Within HSEsol, MoRhAl (I4mm) is found to have a mean atomic volume of 13.8 Å³ per atom.
Within rVV10, 2H-WTe2 (P63/mmc) is found to have a mean atomic volume of 26.6 Å³ per atom.
marcasite-type FeSe2 (Pnnm) (at 2 GPa) was studied in TM, where its mean atomic volume equals 15.9 Å³ per atom. In the lab, FeSe2 (Pnnm) at ambient pressure shows a volume of 16.52 Å³/atom (198 K, diffraction).
SiO2 (Pbca) was studied in DFT-r2SCAN, where its mean atomic volume equals 8.0 Å³ per atom. Measurements on SiO2 (P3221) find a volume of 12.57 Å³/atom (diffraction).
γ-GaSe (+1.6% uniaxial strain along [1-100]) was studied in rev-vdW-DF2, where its mean atomic volume equals 25.2 Å³ per atom. In the lab, unstrained GaSe (P63/mmc) shows a volume of 24.13 Å³/atom (diffraction).
HfTiZnIn (P4mm) (-1.2% biaxial strain in the (001) plane) was studied in DFT (LDA), where its mean atomic volume equals 17.0 Å³ per atom.
Li2InAlSe2S2 (C2) was studied in DFT-PBEsol, where its mean atomic volume equals 22.5 Å³ per atom.
AgCuAsO4 (I-4) was studied in DFT-r2SCAN, where its mean atomic volume equals 13.5 Å³ per atom.
NbRuNiCu (Pmmm) was studied in optB88-vdW, where its mean atomic volume equals 13.6 Å³ per atom.
Na2Cu2ZrS4 (C2/m) was studied in DFT-HSE06, where its mean atomic volume equals 18.7 Å³ per atom.
Zr2IrPtCu2Al2 (P-4m2) was studied in DFT-PBEsol, where its mean atomic volume equals 15.5 Å³ per atom.
V2Se (P4/nmm) was studied in HSE06+D3(BJ), where its mean atomic volume equals 14.2 Å³ per atom.
PdAuAgSn2 (P3m1) was studied in PET-MAD-S 1.6 (machine-learned potential), where its mean atomic volume equals 20.8 Å³ per atom.
HfMoNi6 (P-6m2) was studied in AM05, where its mean atomic volume equals 11.8 Å³ per atom.
BGe2P (I-42d) was studied in MACE-MPA-0 (machine-learned potential), where its mean atomic volume equals 16.8 Å³ per atom.
chalcopyrite MgGeP2 (-2% biaxial strain in the (100) plane) was studied in DFT-r2SCAN, where its mean atomic volume equals 21.6 Å³ per atom.
Within PET-OMAD-S (machine-learned potential), LaInAlSn (Pmmm) is found to have a mean atomic volume of 24.4 Å³ per atom.
Within DFT-HSE06, LuNi2Si2 (I4/mmm) (-2% uniaxial strain along [100]) is found to have a mean atomic volume of 14.2 Å³ per atom.
Within DFT-PBEsol, ordered CsLiTe0.75S0.25 (I4mm) is found to have a mean atomic volume of 31.8 Å³ per atom.
Within rVV10, FeTaTeSe2 (Pm) (remark: not the ground state) is found to have a mean atomic volume of 23.2 Å³ per atom.
Within DFT-HSE06, TiNbV4 (F-43m) is found to have a mean atomic volume of 14.6 Å³ per atom.
Mg5SSe4 (Immm) was studied in DFT-r2SCAN, where its mean atomic volume equals 19.8 Å³ per atom.
Within DFT-PBEsol, Nb5Fe (P4/mmm) is found to have a mean atomic volume of 16.3 Å³ per atom.
Within DFT-r2SCAN, LaNiGa3 (I4mm) is found to have a mean atomic volume of 18.7 Å³ per atom.
Within DFT-PBEsol, LiGaSSe (I212121) (-1% biaxial strain in the (010) plane) is found to have a mean atomic volume of 21.0 Å³ per atom.
Hf4BN3 (Pm-3m) was studied in DFT-r2SCAN, where its mean atomic volume equals 12.0 Å³ per atom.
Within DFT-PBEsol, NiAgSn (I4/mmm) is found to have a mean atomic volume of 17.0 Å³ per atom.
Within PET-MAD-S 1.6 (machine-learned potential), CaPdN (P4/mmm) is found to have a mean atomic volume of 16.3 Å³ per atom.
Au2GaAlSe4 (I-42m) was studied in PBEsol+D3(BJ), where its mean atomic volume equals 24.0 Å³ per atom.
Na2SnBr4 (Cmmm) was studied in DFT (LDA), where its mean atomic volume equals 28.1 Å³ per atom.
ordered WSe0.5STe0.5 (Cm) (-0.5% uniaxial strain along [001]) was studied in rVV10, where its mean atomic volume equals 21.3 Å³ per atom.
Pb3SnSeTe3 (P4/mmm) (+1% biaxial strain in the (001) plane) was studied in DFT-PBEsol, where its mean atomic volume equals 32.3 Å³ per atom.